When Sn8Pd3Au5 (space group #164) (+0.75% biaxial strain in the (0001) plane) is calculated with r2SCAN meta-GGA, the density of states within about 0.4 eV of the Fermi level is 0.369 states/eV per atom, the energy relative to the unstrained cell is 1.116 meV/atom and the mean in-plane stress, positive in tension is 1.050 GPa.

We ran PW91 on B2 HgLi and found that its density of states within about 0.2 eV of the Fermi level is 0.286 states/eV per atom and its mean Fermi velocity is 12.13 10⁵ m/s.

When Al2Ga6NP7 (space group #6) (-0.8% biaxial strain in the (100) plane) is calculated with GGA-PBE, the electron effective mass is 0.16 m_e.

When Ba3CaO8 (space group #148) is calculated with GGA-PBE, the electron effective mass is 0.71 m_e.

When cubic PbTiO3 (space group Pm-3m) (started as Pm-3m) is calculated with GGA-PBEsol, the energy relative to the I4/m structure is -3.89 meV/atom.

When V2Fe2CrSi3 (space group #72) is calculated with GGA-PBE, the formation energy is -0.41 eV/atom.

We ran GFN1-xTB (tight binding) on In5GaNAs5 (space group P3m1) and found that its lowest optical phonon at the zone centre (negative if imaginary) is -28.71 cm⁻¹.

When SnGeS2 (space group #26) is calculated with rVV10, the density is 4.414 g/cm³, the mean distance to the nearest neighbour is 2.524 Å, the lattice constant a is 3.892 Å, the lattice constant b is 4.442 Å, the lattice constant c is 11.12 Å and the mean distance from the S site to its 3 nearest neighbours is 2.600 Å.

We ran DFT-LDA on Mg2MoN2F (space group P-6m2) and found that its volume is 11.2 Å³/atom.

We ran MACE-MPA-0 (machine-learned potential) on anatase TiO2 (space group #141) and found that its shear modulus (Hill average) is 55.65 GPa, its Young's modulus (Hill average) is 151.0 GPa, its energy relative to the C2/m structure is 5.19 meV/atom, its Poisson's ratio (Hill average) is 0.357, its longitudinal speed of sound in a polycrystal is 8.174 km/s and its transverse speed of sound in a polycrystal is 3.856 km/s. When TiO2 (phase not stated) is measured, the shear modulus is 113.54 GPa (single crystal, 298 K). When TiO2 (rutile, P42/mnm) is measured, the Young's modulus is 283 GPa (ceramic), the Poisson's ratio is 0.28, the longitudinal speed of sound is 9.2 km/s (polycrystal) and the transverse speed of sound is 5.14 km/s (polycrystal).

We ran GGA-PBEsol on GaInPAs (space group #156) (+1% biaxial strain in the (11-20) plane, other dimensions held) and found that its lowest optical phonon at the zone centre (negative if imaginary) is 53.46 cm⁻¹.

We ran DFT-LDA on SiGe7 (space group #25) (+0.75% shear strain between [100] and [010]) and found that its lowest optical phonon at the zone centre (negative if imaginary) is 77.00 cm⁻¹.

We ran GGA-PBE on wurtzite BeS (space group P63mc) and found that its formation energy is -1.05 eV/atom. In the lab, BeS (F-43m) shows a formation enthalpy of -55.8 kcal/mol (298 K).

When cubic TiBaO3 is calculated with GGA-PBE, the shear modulus (Hill average) is 106.4 GPa, the Young's modulus (Hill average) is 261.8 GPa, the elastic constant C11 is 279.6 GPa, the elastic constant C12 is 102.8 GPa and the elastic constant C44 is 120.4 GPa. Experimentally, it has a Young's modulus of 120 GPa (cubic, ceramic, above Tc), a C11 of 214 GPa (cubic), a C12 of 140 GPa (cubic) and a C44 of 108 GPa (cubic, single crystal, paraelectric phase). Experimentally, TiBaO3 (tetragonal, P4mm) has a shear modulus of 67 GPa (polycrystal, 293 K).

When orthorhombic SiS2 is calculated with PET-MAD-S 1.6+D3(BJ) (machine-learned potential), the volume is 24.6 Å³/atom. When it is measured, the volume is 24.96 Å³/atom (diffraction).

When WSnTe4 (space group #187) (-3% biaxial strain in the (0001) plane) is calculated with rev-vdW-DF2 (remark: doubtful), the energy relative to the unstrained cell is 13.82 meV/atom.

When Co6TaAl (space group #123) is calculated with r2SCAN meta-GGA, the calculated band gap is 0.00 eV.

We ran GGA-PBE on Ga6PNAs3Sb (space group #8) and found that its shortest distance from As to its first shell of neighbours is 2.417 Å and its longest distance from As to its first shell of neighbours is 2.479 Å.

When InLuLi2I6 (space group #225) is calculated with GGA-PBE, the volume is 48.9 Å³/atom.

We ran GGA-PBE on Ba4CaO5 (space group I4/mmm) and found that its hole mass (harmonic mean over directions) is 1.101 m_e.

When TiFe2BaO6 (space group #146) is calculated with r2SCAN meta-GGA, the magnetic moment is 0.00 μB/atom.

When AlWZrC (space group #156) (P3m1 order with 33% unlike pairs) is calculated with SevenNet-l3i5 (machine-learned potential), the transverse speed of sound in a polycrystal is 2.548 km/s and the elastic Debye temperature is 343.3 K.

When an ultrathin sheet of CdH2O2 is calculated with rSCAN, the calculated smallest direct gap is 2.861 eV.

We ran r2SCAN meta-GGA on Ru3TiO8 (space group #71) (+1.6% biaxial strain in the (001) plane, other dimensions held) and found that its density of states within about 0.4 eV of the Fermi level is 0.658 states/eV per atom and its mean in-plane stress, positive in tension is 9.942 GPa.

When ZnMg3O4 (space group #123) is calculated with MACE-MPA-0 (machine-learned potential), the shear modulus (Hill average) is 97.55 GPa, the Young's modulus (Hill average) is 241.7 GPa and the energy relative to the R-3m structure is 0.02 meV/atom.

We ran GGA-PBEsol on AlScN2 (space group #123) (+0.8% biaxial strain in the (100) plane) and found that its lowest optical phonon at the zone centre (negative if imaginary) is 146.5 cm⁻¹.

When AlBi3O6 (space group #146) is calculated with GGA-PBE (remark: doubtful), the hole mass (harmonic mean over directions) is 1.784 m_e.

We ran PET-OMat-S+D3(BJ) (machine-learned potential) on WMoS4 (space group P-6m2) (+2% biaxial strain in the (0001) plane, other dimensions held) and found that its lowest optical phonon at the zone centre (negative if imaginary) is 23.28 cm⁻¹.

When HfZrCN (space group R3m) is calculated with PET-OMat-S (machine-learned potential), the formation energy is -1.42 eV/atom.

We ran TPSS on MnKI3 (space group #194) and found that its calculated band gap is 2.32 eV.

When wurtzite InN is calculated with GGA-PBEsol (remark: without LO-TO splitting), the highest zone-center phonon is 562 cm-1. Experiment gives InN (F-43m) a highest zone-centre phonon of 457 cm⁻¹ (film, Raman scattering).

We ran GGA-PBE on HfBrCl (space group #129) and found that its volume is 22.1 Å³/atom.